Computed values

Compound & Symmetry & Case & measured & Method & Remark & Theoretical lowest direct bandgap [eV] \\
\hline
cubic barium chloride & - & - & - & HSE06@PBE & - & 6.929 \\
ordered Sn$_{0.5}$Ge$_{0.25}$Si$_{0.25}$ & #160 & - & - & HSEsol & - & 0.486 \\
InAlSbBi & #160 & (11$\bar{2}$0) surface, 4.6-Å-thick slab & - & PBE+D3(BJ) & - & 1.291 \\
cubic zinc telluride & - & (110) surface, 10.7-Å-thick slab & bulk ZnTe (F-43m): band gap 2.26 eV (298 K) & HSE & - & 2.615 \\
HfWO4 & P21/c & (001) surface, 10.2 Å film & - & GGA-PBEsol & doubtful: the gap is so narrow that the bands may be crossed or inverted & 0.433 \\
indium(III) bromide & #12 & ultrathin sheet, number of layers: 2 & - & HSE06@PBE & - & 3.971 \\
MgTaNbO$_6$ & #113 & (100) surface, 7.1-Å-thick slab & - & HSE06@PBE & doubtful: the step to a band edge, which was taken from another method's bands, may not hold here & 4.876 \\
zinc silicon nitride & #156 & (11$\bar{2}$0) surface, 6.1-Å-thick slab & - & PBE0@PBE & - & 3.404 \\
NbS$_2$Cl$_2$ & #12 & - & - & HSE06@PBE & - & 2.218 \\
InBr & Cmcm & sheet, 3 layers & bulk InBr (Cmcm): smallest direct gap 2.33 eV (2 K, polarised reflection) & DFT-LDA & - & 1.460 \\
YSc$_2$Al$_2$N$_5$ & #12 & (100) surface, 13.8-Å-thick slab & - & GGA-PBE & - & 0.571 \\
marcasite-type FeP2 & Pnnm & (010) surface, 11.3 Å film & - & r²SCAN & doubtful & 0.548 \\
arsenic triselenide & #12 & ultrathin sheet, thickness 1 layer & bulk As2Se3 (phase not stated): smallest direct gap 2.2 eV (single crystal, optical absorption and photoconduction) & PBE+D3(BJ) & - & 0.923 \\
ordered Hf$_{0.5}$Zr$_{0.5}$S$_3$ & #6 & - & - & GLLB-SC & - & 2.123 \\
rock-salt lithium iodide & - & - & band gap 6.1 eV (NaCl structure) & LAK & - & 5.848 \\
tantalum pentoxide & #59 & (010) surface, 19.7-Å-thick slab & bulk Ta2O5 (Amm2): band gap 4.0 eV (powder, diffuse reflectance) & GGA-PBEsol & - & 1.926 \\
Sn & P63/mmc & (0001) surface, 3.8 Å film, hydrogen-capped & bulk Sn (α, Fd-3m): band gap 0.0 eV (300 K) & r²SCAN & - & 0.917 \\
Mg$_3$F$_2$Br$_4$ & #139 & - & - & SCAN & - & 3.944 \\
silica & #82 & (110) surface, 6.3-Å-thick slab & bulk SiO2 (P42/mnm): optical gap 8.75 eV (single crystal, 290 K, optical absorption threshold) & PBE0@PBE & - & 6.047 \\
rutile (titanium dioxide) & - & (110) surface, 6.5-Å-thick slab & bulk TiO2 (rutile, P42/mnm): smallest direct gap 3.2 eV & GGA-PBEsol & - & 2.365 \\
α-gallium oxide & - & (0001) surface, 9.1-Å-thick slab & bulk Ga2O3 (corundum, R-3c): smallest direct gap 5.32 eV & DFT-LDA & - & 2.618 \\
t-hafnium oxide & - & (100) surface, 8.9-Å-thick slab & bulk HfO2 (monoclinic, P21/c): smallest direct gap 5.61 eV (powder, 300 K, diffuse reflectance) & PBE0@PBE & - & 5.656 \\
HfSnO$_4$ & #11 & (010) surface, 7.0-Å-thick slab & - & r²SCAN & - & 3.467 \\
beta-thorium tetrachloride & - & (110) surface, 11.9-Å-thick slab & - & HSEsol & - & 5.314 \\
ordered Ge$_{0.5}$Si$_{0.5}$O$_2$ & #65 & (100) surface, 9.1-Å-thick slab & - & HSE06@PBE & - & 4.524 \\
LiBiCl4 & C2/m & - & - & HSE & - & 3.994 \\
Li3PS4 & I-42m & (100) surface, 8.3 Å film & - & PBEsol0 & - & 3.842 \\
aluminum antimonide & #216 & (110) surface, 6.6-Å-thick slab & bulk AlSb (zincblende, F-43m): smallest direct gap 2.3 eV (0 K, at zone centre) & r²SCAN & - & 0.676 \\
Ge4Se3Te & Cmc21 & sheet, 1 layer & - & HSE06@PBE & - & 1.316 \\
SnGeS$_2$Se$_2$ & #6 & ultrathin sheet, number of layers: 3 & - & PBE0@PBE & - & 1.454 \\
ordered Ga$_{0.2}$Al$_{0.8}$As & #44 & (100) surface, 8.1-Å-thick slab & - & HSE06@PBE & - & 1.839 \\
YLuCl6 & C2 & sheet, 4 layers & - & HSE06@PBE & - & 6.358 \\